DFT results

Formula	Space group	Case	Method	Calculated smallest direct gap [eV]	experimental value
In3TeSeS	No. 8	-	DFT-HSE06	0.982	-
(11-20)-oriented In2AlSbAs2 surface	No. 156	t_film = 6.6 Å	DFT-HSE06	1.126	-
Ge3C	-	thin film exposing the (11-20) face, around 7 Å in thickness	DFT-PBEsol	0.473	-
ordered Ga0.75Al0.25As0.75Sb0.25	No. 8	-	HSE06@PBE	1.046	-
LuOF	No. 166	-	HSE06@PBE	7.161	-
(010)-oriented TlBiCl4 surface	No. 65	t_film = 5.1 Å	DFT-PBEsol	2.357	-
β-InSe	-	-	PBE+D3	0.320	band gap 1.28 eV
ZrGeTe4	Cmc21	-	HSE06@PBE	1.008	-